Simulation summary

GLLB-SC run on ordered Al0.25In0.75P in P-43m, No. 215 finished: calculated band-gap energy = 2.29 eV [lab value: Al0.25In0.75P (alloy, P63mc): band gap 2.05 eV (nanostructure, 300 K, cathodoluminescence)]
rVV10 run on SiSe2 in Ibam (remark: doubtful: it relaxed to a cell whose proportions differ from the given one's by over 8%; without LO-TO splitting) finished: maximum zone-center phonon frequency (no LO-TO splitting) = 467 1/cm [lab value: highest zone-centre phonon 515 cm⁻¹ (bulk chain structure of edge-sharing tetrahedra, Raman)]
HSE06+BSE run on thortveitite-type Sc2Ge2O7, +0.75% biaxial strain parallel to (100) finished: lowest direct exciton binding energy = 0.933 eV, lowest dipole-allowed exciton energy = 5.445 eV, n(589 nm) with excitonic effects = 1.954 [lab value: unstrained Sc2Ge2O7 (C2/m): refractive index 1.847]
HISS run on Au2Cu2TiS4 in I-42m, No. 121 finished: average electron effective mass = 0.95 m0